DFT results

crystal, space group, system, theory, volume [Å³ per atom], measured
C2H4N4, "P21/c, No. 14", at 1.5 GPa, r²SCAN+D3(BJ), 9.4, "C2H4N4 (P21/c) at ambient pressure: volume 8.89 Å³/atom (293 K, diffraction)"